Simulation summary

At the PBEsol+DMFT level, Y2PdCd (space group P4/mmm) shows a calculated E_g of 0.0 eV.

At the optB88-vdW level, cubic perovskite barium zirconium oxide (+1% uniaxial strain along [001]) shows an average volume per atom of 15 Å³/atom. In experiments on unstrained BaZrO3 (Pm-3m), the volume is 14.73 Å³/atom (diffraction).

According to HSE, MAX-phase Ti₂GeC has a density of states within about 0.2 eV of the Fermi energy of 0.286 states/eV per atom.

At the HSEsol level, β-molybdenum monoboride (space group Cmcm) (+3.6% biaxial strain in the (100) plane, other dimensions held) (remark: without LO-TO splitting) shows a highest optical phonon frequency at Γ of 611 cm^-1.

At the r²SCAN level, TiSnS₂Se₂ (space group Pm) shows a density of states within about 0.2 eV of the Fermi energy of 0.183 states/eV per atom.

According to GLLB-SC, AlIn3P4 (space group P-43m) (-2% uniaxial strain along [111]) has a calculated smallest direct gap of 2.209 eV. In the lab, AlIn3P4 (alloy, P63mc) shows a band gap of 2.05 eV (nanostructure, 300 K, cathodoluminescence).

At the GGA-PBEsol level, In₃P₂As (space group C222) (remark: doubtful: the gap is so narrow that the bands may be inverted) shows a hole conductivity effective mass (directional harmonic mean) of 0.053 mₑ.

At the HSE level, Nb₂CSi (space group Pmm2) shows an average volume per atom of 14 Å³/atom.

According to AM05, Sc₂In₂S (space group R-3m) has an average volume per atom of 22 Å³/atom.

According to r²SCAN, AgGaC₄P₂N₂ (space group Cmm2) has a calculated smallest direct gap of 3.596 eV.

According to HSE, Sn₃InO (space group Pm-3m) (remark: without LO-TO splitting) has a highest optical phonon frequency at Γ of 91 cm^-1.

At the MS0 level, ordered In₀.₅Al₀.₂₅Ga₀.₂₅Te₀.₇₅Se₀.₂₅ (space group Cm) shows an average electron effective mass of 0.31 mₑ.